Crystal	Space group	Theory	Volume per atom [Å³ per atom]	observed
NbNBr	R-3m, no. 166	r2SCAN	18.1	-
IrY	Fm-3m, no. 225	r2SCAN	22.6	IrY (Pm-3m): volume 19.65 Å³/atom (diffraction)